[PET-MAD-S 1.6+D3(BJ) (machine-learned potential)] rock-salt muriate of potash (Fm-3m, no. 225): average volume per atom = 30 Å³/atom [experiment: volume 30.94 Å³/atom (diffraction)]
[r2SCAN] ThSi (thorium monosilicide) (P63/mmc, no. 194), started as wurtzite: average volume per atom = 34 Å³/atom [experiment: ThSi (Pnma): volume 24.08 Å³/atom (diffraction)]
[PET-MAD-S 1.6 (machine-learned potential)] 6H-zinc monoselenide (P63mc, no. 186), +1.5% uniaxial strain along [1-100]: average volume per atom = 23 Å³/atom [experiment: unstrained ZnSe (F-43m): volume 22.55 Å³/atom (diffraction)]
[r2SCAN] zirconium molybdenum titanium silicide (ZrMoTi2Si4) (Pmm2, no. 25): average volume per atom = 16 Å³/atom
[PBE+U] clinopyroxene CaCoSi2O6: average volume per atom = 11 Å³/atom [experiment: volume 11.09 Å³/atom (diffraction)]
[PET-OMAD-S (machine-learned potential)] ordered Cd0.5Zn0.5Se (P-4m2, no. 115): average volume per atom = 25 Å³/atom
[LDA] ordered Si0.25Ge0.75O2 (Immm, no. 71), -3% biaxial strain in the (001) plane: average volume per atom = 8 Å³/atom
[PET-OMat-S (machine-learned potential)] RhPt2Pd2Au3 (P2/m), -3% biaxial strain in the (001) plane: average volume per atom = 16 Å³/atom
[LDA] ordered Zn0.5Cd0.5S0.5Se0.5 (R3m, no. 160): average volume per atom = 23 Å³/atom
[optB88-vdW] Ge3Br2I4 (P-3m1, no. 164), +2% biaxial strain in the (0001) plane: average volume per atom = 36 Å³/atom
[PBEsol] A15 Cr3Ir, +1.6% uniaxial strain along [110]: average volume per atom = 12 Å³/atom [experiment: unstrained Cr3Ir (Pm-3n): volume 12.85 Å³/atom (diffraction)]
[PBEsol] wurtzite indium mononitride: average volume per atom = 15 Å³/atom [experiment: volume 15.39 Å³/atom (diffraction)]
[PET-OMat-S (machine-learned potential)] CuPt-ordered InAs0.5Sb0.5, +0.8% biaxial strain in the (11-20) plane: average volume per atom = 33 Å³/atom
[PBEsol] Sn2GeC (P-4m2), +2% biaxial strain in the (001) plane: average volume per atom = 22 Å³/atom
[PET-OMAD-S (machine-learned potential)] Ta2O5 (ditantalum pentoxide) (Pmmn, no. 59), -0.75% uniaxial strain along [010] (remark: doubtful): average volume per atom = 14 Å³/atom [experiment: unstrained Ta2O5 (Pmmm): volume 12.73 Å³/atom (diffraction)]
[PBEsol] AgGaSeTe (Cm, no. 8), -2.4% uniaxial strain along [001]: average volume per atom = 22 Å³/atom
[Tersoff (force field)] ordered Ge0.9Si0.1 (R3m, no. 160), -1% biaxial strain in the (0001) plane: average volume per atom = 22 Å³/atom
[PET-OMat-S (machine-learned potential)] orthorhombic platinum monosilicide (Pnma, no. 62), -2.4% biaxial strain in the (001) plane: average volume per atom = 15 Å³/atom [experiment: unstrained PtSi (Pnma): volume 14.79 Å³/atom (diffraction)]
[PET-MAD-S 1.6 (machine-learned potential)] perovskite calcium titanium trioxide (Pnma, no. 62), -0.5% uniaxial strain along [001]: average volume per atom = 11 Å³/atom [experiment: unstrained CaTiO3 (Pnma): volume 11.18 Å³/atom (diffraction)]
[PET-OMat-S (machine-learned potential)] Li2TiGeO5 (P4/nmm), at 5 GPa: average volume per atom = 11 Å³/atom
[PBE] anatase (titanium(IV) oxide): average volume per atom = 12 Å³/atom [experiment: volume 11.35 Å³/atom (298 K, diffraction)]
[revPBE] Ta2Nb2C2TeS (Pmm2): average volume per atom = 15 Å³/atom
[EAM (force field)] Fe2Co2PtNi (P4/mmm): average volume per atom = 12 Å³/atom
[PET-OMAD-S+D3(BJ) (machine-learned potential)] Hg6SeS2Te3 (P31m): average volume per atom = 29 Å³/atom